Simulation summary

WC predicts that tetragonal ordered Sr0.8Ba0.2Te (No. 139) has a directionally averaged hole effective mass (harmonic mean) of 0.349 m_0. r2SCAN+rVV10 predicts that orthorhombic Pd4ScHfMg2Sr2 (No. 21) has a calculated band gap of 0.00 eV. HSE predicts that monoclinic NbW (No. 11) has a ΔEf of -0.04 eV/atom. GGA-PBEsol predicts that orthorhombic Na3AsS4 (sodium thioarsenate) (No. 31) has a static εr of 6.0. r²SCAN predicts that Rb2MoOBr5 (I4mm) has a directionally averaged hole effective mass (harmonic mean) of 2.155 m_0 and a largest atomic spin magnetic moment of 0.478 Bohr magnetons. r²SCAN predicts that monoclinic PbAg2I4 (No. 12) has a directionally averaged hole effective mass (harmonic mean) of 1.340 m_0. HSE gives AlTaPt2 (Pmm2) a calculated band gap of 0.00 eV. MACE-MPA-0 (machine-learned potential) predicts that tetragonal GaPd6Nb (No. 123) has a lowest q = 0 optical phonon frequency ν_opt (minus sign if imaginary) of 96.47 cm^-1. GGA-PBEsol gives hexagonal CdBaSe2 (No. 194) a directionally averaged hole effective mass (harmonic mean) of 0.283 m_0, a VRH shear modulus G of 17.31 GPa, a Hill Young's modulus EH of 46.70 GPa, a C11 of 71.42 GPa and a C12 of 45.08 GPa. AK13 predicts that trigonal ordered In0.25Ga0.75P (No. 156) has a calculated band gap of 1.80 eV. optB86b-vdW+SOC gives cubic Cu3CrSe4 (No. 215) an electronic density of states near the Fermi level (within about 0.4 eV) of 0.337 states/eV per atom, a largest atomic spin magnetic moment of 1.349 Bohr magnetons and a maximum magnitude of the site-projected orbital moment of 0.014 Bohr magnetons. HSE gives orthorhombic Al5Ir (No. 47) (+1.6% biaxial strain in the (010) plane) a volume per atom of 15.3 Å^3/atom. vdW-DF-cx gives orthorhombic AgK2Sb (No. 63) a volume per atom of 33.3 Å^3/atom. In experiments on AgK2Sb (C2221), the volume is 33.97 Å³/atom (diffraction). mTASK gives tetragonal LiRbSe (No. 129) a calculated band gap of 6.01 eV. PBEsol+D3(BJ) gives tetragonal HfBa2Se4 (No. 139) (+1.5% biaxial strain in the (001) plane) (remark: without LO-TO splitting) a highest optical phonon frequency at Γ of 238 cm^-1. GGA-PBEsol gives monoclinic Cd3Ca2SrSe6 (No. 5) a conduction-band effective mass of 0.14 m_0. GGA-PBEsol gives tetragonal SnAlAgTe4 (No. 82) a ΔEf of -0.21 eV/atom. GGA-PBEsol predicts that orthorhombic HfSi3C4 (No. 38) has a bulk elastic modulus of 191 GPa. vdW-DF-cx predicts that rhombohedral AlGa2B2P5 (No. 160) has a directionally averaged hole effective mass (harmonic mean) of 0.308 m_0. LDA gives tetragonal Ir3Fe (No. 123) a net magnetic moment μ of 0.00 μ_B/atom. PET-OMat-S (machine-learned potential) predicts that monoclinic ordered Hf0.25Zr0.75S0.5SeTe0.5 (No. 8) (remark: doubtful: it includes the strain energy of another functional's geometry) has a ΔEf of -1.28 eV/atom. HSE predicts that triclinic ordered In0.5Ga0.5BiO4 (No. 2) has a calculated band gap of 1.23 eV. MS0 gives rhombohedral B4PAs2Sb (No. 160) a volume per atom of 14.3 Å^3/atom. HSE03 gives rhombohedral CrTa4 (No. 166) (remark: without LO-TO splitting) a highest optical phonon frequency at Γ of 252 cm^-1. SCAN gives MgPb2SnSe3S (Pm) a volume per atom of 26.1 Å^3/atom. r²SCAN predicts that tetragonal Ag2BeGeS4 (No. 121) has a ΔEf of -0.50 eV/atom. GGA-PBEsol gives orthorhombic AuCs2As (No. 63) (at 6 GPa) a volume per atom of 28.6 Å^3/atom. AM05 predicts that trigonal Zn2LaBaGe2 (No. 164) has a ΔEf of -0.60 eV/atom. B3PW91 gives tetragonal ordered CdTe0.5S0.5 (No. 115) a calculated band gap of 1.59 eV. r²SCAN predicts that orthorhombic InZn3Zr2 (No. 25) has a lowest q = 0 optical phonon frequency ν_opt (minus sign if imaginary) of 67.46 cm^-1. LDA predicts that orthorhombic MgSi (No. 63) has a volume per atom of 18.0 Å^3/atom. GGA-PBEsol predicts that tetragonal AgPtTi4 (No. 123) has a lowest q = 0 optical phonon frequency ν_opt (minus sign if imaginary) of 85.51 cm^-1.